Calculated properties

Calculations on rhombohedral CdCaC2O6 [R-3, #148] with AM05 (remark: doubtful: it includes the strain energy of another functional's geometry) yield a formation enthalpy of -1.81 eV/atom. Calculations on Pt4GeSi3 [Pm] with DFT (PBEsol) yield a formation enthalpy of -0.68 eV/atom. With DFT (PBE), we obtain for tetragonal ZrHfPb2O6 [P4/mmm, #123] a formation enthalpy of -2.45 eV/atom. With DFT (PBEsol), we obtain for trigonal Hg3Cd3S5Se [P3m1, #156] a formation enthalpy of -0.39 eV/atom. With PET-OMat-S (machine-learned potential), we obtain for trigonal Nb2BiAsS4 [P-3m1, #164] a formation enthalpy of -0.72 eV/atom. With PET-OMat-S (machine-learned potential), we obtain for trigonal AlInYN3 [P3m1, #156] a formation enthalpy of -0.76 eV/atom. With DFT (PBE), we obtain for tetragonal Fe2MnBGe [I4/mcm, #140] a formation enthalpy of -0.07 eV/atom. With DFT (PBEsol), we obtain for In3Li5O4 [Cm] a formation enthalpy of -1.29 eV/atom. Calculations on TiNb2Mo3Co7 [R3m] with DFT (PBEsol) yield a formation enthalpy of -0.17 eV/atom. Calculations on orthorhombic Pd3CoGe2 [Amm2, #38] with DFT (PBEsol) yield a formation enthalpy of -0.14 eV/atom. With PBE+D3(BJ), we obtain for AlBNAs [P-6m2] a formation enthalpy of -0.17 eV/atom. With DFT-LDA, we obtain for trigonal Sn3C2Ge [P3m1, #156] (remark: doubtful: it includes the strain energy of another functional's geometry) a formation enthalpy of 0.77 eV/atom. With DFT (PBEsol), we obtain for rhombohedral InGa4N5 [R-3m, #166] a formation enthalpy of -0.05 eV/atom. Calculations on MoSSe [P3m1] with DFT-LDA (remark: doubtful: it includes the strain energy of another functional's geometry) yield a formation enthalpy of -0.91 eV/atom. Calculations on monoclinic Mg4SSeTe2 [Pm, #6] with DFT (PBEsol) (remark: doubtful: it includes the strain energy of another functional's geometry) yield a formation enthalpy of -1.02 eV/atom. As measured, HgTe (F-43m) has a formation enthalpy of -0.165 eV/atom (298 K). Calculations on coloradoite (mercury telluride) with r2SCAN meta-GGA (remark: doubtful: it includes the strain energy of another functional's geometry) yield a formation enthalpy of -0.19 eV/atom. With PW91, we obtain for tetragonal Sc5In2N7 [I-4m2, #119] a formation enthalpy of -1.38 eV/atom. Calculations on monoclinic RuHfSr2O6 [C2/m, #12] with vdW-DF-cx (remark: doubtful: it includes the strain energy of another functional's geometry) yield a formation enthalpy of -2.79 eV/atom. Calculations on orthorhombic HfWO4 [Cmmm, #65] with DFT (PBEsol) yield a formation enthalpy of -2.60 eV/atom. Calculations on rhombohedral Au3Pd3Sb2 [R-3m, #166] with DFT (PBE) yield a formation enthalpy of -0.19 eV/atom. Calculations on SnZr2WS8 [P3m1] with DFT-LDA (remark: doubtful: it includes the strain energy of another functional's geometry) yield a formation enthalpy of -1.09 eV/atom. With DFT-LDA, we obtain for rhombohedral MnCaF2I2 [R-3m, #166] (remark: doubtful: it includes the strain energy of another functional's geometry) a formation enthalpy of -1.63 eV/atom. With DFT (PBE), we obtain for ZrPtSi [F-43m] a formation enthalpy of -1.02 eV/atom. With DFT-LDA, we obtain for monoclinic Zn3HgS3Te [Cm, #8] (remark: doubtful: it includes the strain energy of another functional's geometry) a formation enthalpy of -0.54 eV/atom. With PET-OMat-S (machine-learned potential), we obtain for trigonal Sn4Si4C5Ge3 [P3m1, #156] (remark: doubtful: it includes the strain energy of another functional's geometry) a formation enthalpy of 0.37 eV/atom. With PET-OMAD-S (machine-learned potential), we obtain for a sheet of InBi2SbTe6 a formation enthalpy of -0.18 eV/atom. Experimentally, TaS2 (phase not stated) has a formation enthalpy of -354 kJ/mol (298.15 K). Calculations on orthorhombic tantalum disulfide [Pnnm, #58] with DFT (PBE) (remark: doubtful: it includes the strain energy of another functional's geometry) yield a formation enthalpy of -0.89 eV/atom. With PET-OMAD-S (machine-learned potential), we obtain for cubic In2PAs [F-43m, #216] a formation enthalpy of -0.19 eV/atom. As measured, InCu2 (P63/mmc) has a formation enthalpy of -24 kJ/mol, or -0.0829 eV/atom (η). With PET-MAD-S 1.6 (machine-learned potential), we obtain for eta-InCu2 a formation enthalpy of 0.07 eV/atom. With MS2, we obtain for tetragonal MoCrSr2O8 [I-4m2, #119] (remark: doubtful: it includes the strain energy of another functional's geometry) a formation enthalpy of -2.45 eV/atom. In experiments on CuTi (P4/nmm), the formation enthalpy is -22.2 kJ/mol (powder, calorimetry). With DFT (PBEsol), we obtain for hexagonal CuTi [P63/mmc, #194] a formation enthalpy of 0.43 eV/atom. With PET-MAD-S 1.6 (machine-learned potential), we obtain for trigonal B2Al4NAs5 [P3m1, #156] a formation enthalpy of 0.04 eV/atom.